[r2SCAN] Al2 Ge1 Nb1 Pt3 Ti2(010) surface (Imm2): surface energy = 1.91 J m-2
[r2SCAN] Ca3 Ge4 La1 (Pmm2): formation enthalpy = -0.80 eV atom⁻¹
[HSE06] KF (potassium fluoride) (P6₃/mmc): calculated minimum direct energy gap = 7.85 eV; vs observed: KF (Fm-3m): band gap = 10.8 eV
[r2SCAN] Fe2 O3 Pr2 Te2 (I4/mmm): shear modulus G = 43 GPa, Young's modulus E = 109 GPa